Measurements on unstrained BN (hexagonal, AA' stacking, P63/mmc) find a highest zone-centre phonon of 1367 cm⁻¹ (infrared spectroscopy).
Task: estimate the DFT-PBE result for w-BN (space group P63mc) (-2.4% uniaxial strain along [11-20]) (remark: without LO-TO splitting).
Answer: highest Γ-point phonon frequency 1126 cm⁻¹

As measured, Bi2Se3 (R-3m) has a volume of 28.38 Å³/atom (diffraction).
Q: What does PET-OMAD-S+D3(BJ) (machine-learned potential) give for rhombohedral Bi2Se3 (space group R-3m)?
A: The V/N is 26.6 Å³ per atom.

Measurements on unstrained GeO2 (rutile, P42/mnm) find a band gap of 4.68 eV.
Q: What does DFT-r2SCAN give for GeO2 (space group P42/mnm) (on the lattice of TiO2)?
A: The calculated bandgap energy is 0.84 eV.

In experiments on Ba2LaRuO6 (P-1) at ambient pressure, the ordered moment is 1.96 μB (powder, for Ru, neutron diffraction).
Task: estimate the DFT-r2SCAN result for Ba2LaRuO6 (space group #148) (under an applied pressure of 1.5 GPa) (remark: doubtful: differences from other cells or methods may come from unequal k-meshes, smearings or other settings).
Answer: maximum local spin moment 1.682 μ_B

Task: estimate the rSCAN result for TiGeSi2O8 (space group Immm) (+2% biaxial strain in the (100) plane) (remark: doubtful).
Answer: average electron effective mass 1.15 m_0

In the lab, AlN (wurtzite, P63mc) shows a bulk modulus of 210 GPa (300 K, adiabatic, derived from single-crystal stiffnesses).
Task: estimate the DFT-PBEsol result for aluminum nitride (space group #216).
Answer: bulk elastic modulus 199 GPa

Task: estimate the DFT (LDA) result for Cd2ZnSeTe2 (space group Imm2).
Answer: speed of sound (shear waves, polycrystal) 1.740 km s⁻¹ and Debye temperature from elastic constants 189.8 K

Task: estimate the DFT (LDA) result for CoAuIn3 (space group #156).
Answer: V/N 18.7 Å³ per atom

Task: estimate the DFT (LDA) result for RbFeBr4 (space group #123).
Answer: maximum local spin moment 3.432 μ_B

Q: What does rigid-ion Morse (force field) give for Mg4ZnO5 (space group I4/m) (-2% biaxial strain in the (001) plane)?
A: The V/N is 9.2 Å³ per atom.

Q: What does GFN1-xTB (tight binding) give for Zr2S3Se (space group #187) (remark: doubtful: it relaxed to a cell whose proportions differ from the given one's by over 8%)?
A: The average DOS within approximately ±0.4 eV of the Fermi level is 0.576 states/eV per atom.

Q: What does DFT-PBEsol give for PtCo2NiSi4 (space group Pm)?
A: The density is 8.112 g/cm³, the mean nearest-neighbour (NN) spacing is 2.284 Å, the lattice parameter a is 5.190 Å, the unit cell dimension b is 3.290 Å, the lattice parameter c is 5.802 Å and the β angle of the conventional unit cell is 90.27 °.